Simulation summary

We ran DFT-r2SCAN on Hf3TaTi2N6 in C2/m (-4.5% biaxial strain in the (001) plane) and found that its lattice constant a is 9.428 Å, its lattice constant b is 4.224 Å, its lattice constant c is 6.475 Å, its density is 12.17 g/cm³, its mean distance to the nearest neighbour is 2.113 Å and its shortest distance from Hf to its first shell of neighbours is 2.112 Å.
As measured, Co (Fm-3m) has a volume of 11.13 Å³/atom (diffraction). When cubic Co in Fm-3m is calculated with DFT-PBE, the volume is 11 Å³/atom.